Crystal & Symmetry & Case & Theory & Remark & Result & measured \\
\hline
Zr2AlC MAX phase & #194 & - & LAK & doubtful: it includes the strain energy of another functional's geometry & formation energy per atom -0.73 eV atom⁻¹ & - \\
SnTiN2 & Ima2 & - & PET-OMAD-S (machine-learned potential) & - & minimum optical phonon frequency ω_min at the Γ point (imaginary modes negative) 85.02 cm^-1 & - \\
monoclinic Sc2Ga2Al3N7 & #8 & -2.4% (001) biaxial strain & PBEsol & - & average volume per atom 9.2 Å³ per atom & - \\
trigonal Mg2ZnO3 & #164 & -1% (0001) biaxial strain & PBE0@PBE & doubtful: the step to a band edge, which was taken from another method's bands, may not hold here & calculated electronic band gap 4.83 eV & - \\
B2 NiAl & Pm-3m & - & PBE & - & a-axis length 2.893 angstrom; density ρ 5.876 g/cm³; mean nearest-neighbour distance 2.505 angstrom; distance from aluminum to the closest atom in its first coordination shell 2.505 angstrom; largest Al–ligand distance in the first coordination shell 2.505 angstrom & a = 2.887 Å (B2 (CsCl type), stoichiometric), density = 5.9 g/cm³ (298 K) \\
monoclinic FeTaTe4 & #10 & - & rev-vdW-DF2 & - & density ρ 8.050 g/cm³; mean nearest-neighbour distance 2.648 angstrom; a-axis length 6.216 angstrom; lattice parameter b 3.679 angstrom; cell length c 6.739 angstrom; angle β between the conventional lattice vectors a and c 90.52 degrees & FeTaTe4 (α, C2/m): density = 8.427 g/cm³ (single crystal, 85 K, single-crystal X-ray diffraction) \\
NaCl-type GaN & - & - & GW (G₀W₀@PBE) & - & calculated electronic band gap 1.37 eV & GaN (adamantine): band gap = 3.4 eV (300 K) \\
monoclinic Zr3Si3N8 & #5 & - & PBE & - & calculated electronic band gap 1.61 eV & - \\
tetragonal ZrTi3O8 & #115 & +0.75% axial strain in the [110] direction & PET-OMat-S (machine-learned potential) & - & average volume per atom 12.4 Å³ per atom & - \\
NbWSe2Te2 & P-6m2 & - & PBE & doubtful: it includes the strain energy of another functional's geometry & formation energy per atom -0.47 eV atom⁻¹ & - \\
orthorhombic GaAl3As4 & #38 & uniaxially strained by +3% along [100], zero transverse strain & PBEsol & - & mean nearest-neighbour distance 2.469 angstrom; distance from gallium to the closest atom in its first coordination shell 2.471 angstrom; largest Ga–ligand distance in the first coordination shell 2.496 angstrom & - \\
Ru2FeSi & Fm-3m & - & PBEsol & - & net spin moment 0.92 μB per atom & - \\
FeSi-type RuGe & - & +1% (111) biaxial strain & HSE06 & doubtful: the step to a band edge, which was taken from another method's bands, may not hold here & calculated electronic band gap 0.58 eV & unstrained RuGe (B20 cubic, P213): band gap = 0.15 eV (ceramic, electrical resistivity) \\
hexagonal WPdGe & #189 & - & PBE & - & N(E) within ~0.2 eV of EF 0.697 states/eV per atom & - \\
BaPbF2I2 & R-3m & - & RPBE & - & c44 -0.61 GPa & - \\
orthorhombic In4GaSb3As2 & #44 & - & PBE+D3(BJ) & doubtful: it includes the strain energy of another functional's geometry & formation energy per atom -0.10 eV atom⁻¹ & - \\
tetragonal SnPbO2 & #129 & - & HSE06@PBE & - & calculated electronic band gap 1.18 eV & - \\
CoCuAl & Pmmm & - & PBE & - & N(E) within ~0.2 eV of EF 0.899 states/eV per atom; spin polarization around the Fermi energy -64.72 %; highest spin magnetic moment among all atomic sites 1.762 Bohr magnetons & - \\
tetragonal GaScO3 & #140 & - & PBE & - & density ρ 4.406 g/cm³; mean nearest-neighbour distance 2.066 angstrom; a-axis length 5.724 angstrom; cell length c 7.486 angstrom; average distance from the Ga site to its 4 nearest neighbors 2.236 angstrom & - \\
rhombohedral HAsTe3 & #148 & - & PBE+D3(BJ) & - & average volume per atom 22.6 Å³ per atom & - \\
W3Co8Al & R3m & on the lattice of Nb3Co8Al & PBE & - & N(E) within ~0.4 eV of EF 1.425 states/eV per atom; spin polarization around the Fermi energy -25.08 %; highest spin magnetic moment among all atomic sites 1.111 Bohr magnetons & - \\
YSc5N6 & P-3m1 & - & LDA & - & N(E) within ~0.4 eV of EF 0.045 states/eV per atom & - \\
tetragonal Ba2FeTaO6 & #123 & - & vdW-DF-cx & not the ground state & N(E) within ~0.2 eV of EF 0.234 states/eV per atom; spin polarization around the Fermi energy -56.95 %; highest spin magnetic moment among all atomic sites 3.543 Bohr magnetons & - \\
hexagonal Na3Sb & P63/mmc & -1.5% biaxial strain in the (0001) plane & r²SCAN & - & average electron effective mass 0.12 mₑ & - \\